Calculated properties

Compound	Symmetry	System	measured	Theory	Remark	Highest-frequency Γ mode without LO–TO splitting [cm^-1]
ordered Mg0.5Hg0.5Se0.5Te0.5	R3m	-4.5% strain along [1-100], no Poisson relaxation	-	r2SCAN meta-GGA	without LO-TO splitting	272
AuSn8Sb	C222	-	-	PET-OMAD-S (machine-learned potential)	without LO-TO splitting	135
rock salt BaS	Fm-3m	-	highest zone-centre phonon = 150 cm⁻¹ (infrared reflection TO mode)	r2SCAN meta-GGA	without LO-TO splitting	146
La2YAl3O9	Cmmm	-	-	MACE-MPA-0 (machine-learned potential)	without LO-TO splitting	733
YInN2	I41/amd	-	-	PET-OMat-S+D3(BJ) (machine-learned potential)	without LO-TO splitting	498
Mg5Zn2Se7	Immm	-	-	SevenNet-l3i5 (machine-learned potential)	without LO-TO splitting	248
SiGe7	P-43m	-1% biaxial strain in the (110) plane	-	r2SCAN meta-GGA	without LO-TO splitting	399
wurtzite CdSe	P63mc	-	-	WC	without LO-TO splitting	190
LuTaSe4	P-4m2	-	-	SevenNet-0 (machine-learned potential)	without LO-TO splitting	225
Zn3SSe2	I-4m2	-	-	r2SCAN meta-GGA	without LO-TO splitting	299
rock salt AgCl	-	-	highest zone-centre phonon = 105 cm⁻¹ (290 K, far-infrared reflection)	DFT (PBEsol)	without LO-TO splitting	117
Mn2HfSnO6	R3	-	-	MACE-MPA-0 (machine-learned potential)	without LO-TO splitting	682
InTe	R3m	in the unit cell of InSe	-	PBE+D3(BJ)	without LO-TO splitting	237
RuCuAl2	P4/mmm	-	-	DFT-LDA	without LO-TO splitting	420
Mg3Sb2	P-3m1	-	-	DFT-LDA	without LO-TO splitting	250
BiCl3	-	sheet	-	SevenNet-0+D3(BJ) (machine-learned potential)	without LO-TO splitting	252
ordered Sn0.125Si0.375Ge0.5	P-43m	-	-	SevenNet-0 (machine-learned potential)	without LO-TO splitting	331
SnSrHf2O6	Amm2	-	-	DFT (PBE)	without LO-TO splitting	739
WCrS2Se2	P3m1	ε_biax = -3% in the (0001) plane	-	PET-MAD-S 1.6+D3(BJ) (machine-learned potential)	without LO-TO splitting	466
ZrSe2	-	sheet, -2.4% uniaxial strain along a shortest lattice vector	-	MACE-MPA-0 (machine-learned potential)	without LO-TO splitting	241
Sn3ZnO4	R3m	-	-	DFT-LDA	without LO-TO splitting	535
Hf2SiN4	Cc	-	-	MACE-MPA-0 (machine-learned potential)	without LO-TO splitting	778
AlSb	Pmmn	ε_biax = -0.8% in the (100) plane	unstrained AlSb (F-43m): highest zone-centre phonon = 319 cm⁻¹ (infrared reststrahlen reflectivity)	r2SCAN meta-GGA	without LO-TO splitting	226
Tl2O3	R-3c	-	-	DFT (PBE)	without LO-TO splitting	481
α-Hf	-	ε_biax = +1.5% in the (10-10) plane	-	DFT (PBE)	without LO-TO splitting	92
ordered Mg0.5Zn0.5O	C2/m	-	-	DFT (PBE)	without LO-TO splitting	519
FeVO4	Cmmm	-	-	PET-OMat-S (machine-learned potential)	without LO-TO splitting	725
BaZnF2Cl2	R-3m	-	-	PET-MAD-S 1.6+D3(BJ) (machine-learned potential)	without LO-TO splitting	442
B2 RuAl	Pm-3m	+1.2% biaxial strain in the (001) plane	-	DFT (PBE)	without LO-TO splitting	299
PbZn2S2Se	P3m1	-	-	SevenNet-0 (machine-learned potential)	without LO-TO splitting	273
GaGeSbSe4	I-4m2	-	-	MACE-MPA-0 (machine-learned potential)	without LO-TO splitting	149
CaZnTe2	R-3m	-	-	DFT (PBEsol)	without LO-TO splitting	193